Computed values

HSE predicts that rhombohedral Co4SiGe3 in #146 (+2% biaxial strain in the (0001) plane, other dimensions held) (remark: doubtful: the step to a band edge, which was taken from another method's bands, may not hold here) has a theoretical VBM–CBM gap of 0.00 eV.
RPBE predicts that monoclinic NbTa3O10 in #8 (remark: doubtful) has an effective mass of electrons of 0.42 m_e.
PET-MAD-S 1.6 (machine-learned potential) gives WMo3 in P2/m a volume per atom of 15.9 Å³ per atom.
GGA-PBEsol predicts that tetragonal Ag4Na4SeSTe2 in #107 (+3.6% biaxial strain in the (001) plane) (remark: doubtful: the gap is so narrow that the bands may be crossed or inverted) has a theoretical VBM–CBM gap of 0.12 eV.
GGA-PBEsol gives trigonal HfSiO4 in #164 (at 0.5 GPa) a volume per atom of 22.2 Å³ per atom. Measurements on HfSiO4 (I41/amd) at ambient pressure find a volume of 10.73 Å³/atom (diffraction).
Stillinger-Weber (force field) gives ZnSe in P63mc (on the lattice of ZnS) a K_0 of 240 GPa. When unstrained ZnSe (F-43m) is measured, the bulk modulus is 61.8 GPa.
GGA-PBEsol predicts that monoclinic W2ZnCdO8 in #3 (+2.4% uniaxial strain along [100], other dimensions held) has an average nearest-neighbour interatomic distance of 1.901 angstrom, a shortest Zn–neighbor distance in the first coordination shell of 2.060 angstrom and a longest Zn bond length in the first coordination shell of 2.363 angstrom.
RPBE+D3 predicts that orthorhombic SnO2 in #20 has a heat of formation of -1.21 eV per atom. When SnO2 (P42/mnm) is measured, the formation enthalpy is -579 kJ/mol (298 K).
GW (G₀W₀@PBE) gives 4H-SnS2 a theoretical direct gap E_g,dir of 2.242 eV. Experiment gives SnS2 (P-3m1) a smallest direct gap of 2.88 eV (optical measurement).
GGA-PBEsol gives tetragonal Ga2Ir2Ce in #139 a largest single-site spin moment (m_max) of 0.498 μB.
GLLB-SC predicts that hexagonal Ga4Se3S in #187 has a m_h* (harmonic average over directions) of 0.324 m_e.
GGA-PBEsol predicts that cubic Si5Ge3 in #215 has a m_h* (harmonic average over directions) of 0.169 m_e.
PET-OMat-S (machine-learned potential) predicts that tetragonal TaTiVC3 in #107 has a volume per atom of 10.2 Å³ per atom.
non-SCC DFTB (tight binding) predicts that wurtzite BN (+1.5% uniaxial strain along [0001]) has a volume per atom of 6.5 Å³ per atom. In the lab, unstrained BN (F-43m) shows a volume of 5.91 Å³/atom (diffraction).
r²SCAN predicts that hexagonal AlBiLa2O6 in #187 has a volumetric mass density of 6.418 g/cm³, an average nearest-neighbour interatomic distance of 2.146 angstrom, an a-axis length of 3.878 angstrom, a c lattice constant of 12.12 angstrom and a mean Bi-site bond distance (CN = 5) of 2.276 angstrom.
GFN1-xTB (tight binding) predicts that trigonal SnGe3 in #156 has a volume per atom of 26.2 Å³ per atom.